First-principles data

## Ca2Bi (space group I4/mmm, no. 139)
PET-OMat-S (machine-learned potential) results
atomic volume: 33.8 A^3/atom
measured: volume = 30.71 Å³/atom (diffraction)

## WTiO4 (space group Cmmm, no. 65)
vdW-DF-C09 results
atomic volume: 10.8 A^3/atom

## ordered TiGa0.5Al0.5 (space group Pmmm, no. 47)
DFT (PBE) results
atomic volume: 16.0 A^3/atom

## MnFeCo2 (space group Imm2, no. 44)
DFT (PBEsol) results
atomic volume: 11.2 A^3/atom

## NbWSe4 (space group C2/m, no. 12)
PBE+D3(BJ) results
atomic volume: 20.4 A^3/atom

## cubic perovskite BiAlO3 (space group Pm-3m)
MACE-MPA-0 (machine-learned potential) results
atomic volume: 11.0 A^3/atom

## ordered Sn0.2Si0.3Ge0.5C (space group C2, no. 5)
DFT (r2SCAN) results
atomic volume: 12.2 A^3/atom

## ordered Ga0.8Al0.2P0.2As0.8 (space group Cm, no. 8)
DFT (PBEsol) results
atomic volume: 22.2 A^3/atom